r2SCAN predicts that GdTeI6 (space group P1, #1) has a computed band gap of 0.56 eV.
HSE06 predicts that SbO2F (space group C2/m, #12) has a computed band gap of 2.36 eV.
PBE gives SrAu3 (space group P6_3/mmc, #194) a computed band gap of 0.00 eV.
HSEsol gives WBr2Cl4 (space group C2/m, #12) a computed band gap of 2.19 eV.
As measured, KLaS2 (R-3m) has a band gap of 3.82 eV (doped, band edge in photoluminescence excitation). r2SCAN predicts that KLaS2 (space group R-3m, #166) has a computed band gap of 3.02 eV.
HSE06 predicts that Rb2TiVF6 (space group C2/m) has a computed band gap of 2.10 eV.
HSE06 predicts that CsNiBr3 (space group P6_3/mmc, #194) has a computed band gap of 3.69 eV.
HSEsol predicts that CsKHg2Cl6 (space group I422, #97) has a computed band gap of 1.46 eV.